DFT results

hexagonal Al5C3N [P63mc], (10-10) plane strained biaxially by -1.5% / HSE12s / computed energy band gap: 1.40 eV [measured: unstrained Al5C3N (alloy, P63/mmc): band gap = 2.2 eV]
trigonal Co2Al2Si [P-3m1] / MS2 / mean atomic volume: 12.6 Å³ per atom
WS3 [P21/c] / PBEsol / avg. 1NN shell distance (S site): 2.248 angstrom
ScPd2Zn3 [P6/mmm] / TM / mean atomic volume: 15.8 Å³ per atom
rhombohedral ordered Hg0.25Cd0.75S0.75Se0.25 [R3m] / HSE06 / formation energy: -0.65 eV atom⁻¹
tetragonal MoPt [P4/mmm] / r2SCAN+rVV10 / formation energy: -0.29 eV atom⁻¹
TaNbRu4Co2 [I4/mmm] / PBEsol / minimum optical phonon frequency ω_min at the Γ point (imaginary modes negative): 74.39 cm⁻¹
rhombohedral LiGeP [R3m] / PET-OMat-S (machine-learned potential) / mean atomic volume: 18.8 Å³ per atom
orthorhombic Mg3Rh2Cu [Cmmm] / PBEsol / formation energy: -0.34 eV atom⁻¹
rhombohedral Sr3VPO8 [R3m], under 5 GPa / PBE0 / computed energy band gap: 6.51 eV
monoclinic PbSnS2 [C2/m] / r2SCAN+SOC (remark: doubtful: it includes the strain energy of another functional's geometry) / formation energy: -0.48 eV atom⁻¹
RbLiWO4 [I-4] / HSE06 / computed E_g (direct): 6.535 eV
cubic VRu2Zn [Fm-3m], under 10 GPa / r2SCAN (remark: without LO-TO splitting) / maximum zone-center phonon frequency (no LO-TO splitting): 254 cm⁻¹
tetragonal HfZrN2O [I4mm], uniaxial strain ∥ [110]: +1.5%, transverse dimensions constant / HSE06 / computed energy band gap: 2.52 eV
cubic CrAg3S4 [P-43m] / PBEsol+SOC / total magnetic moment per atom: 0.14 μ_B/atom
monoclinic ordered CdGeP0.5As1.5 [C2] / HSE06 / computed energy band gap: 0.72 eV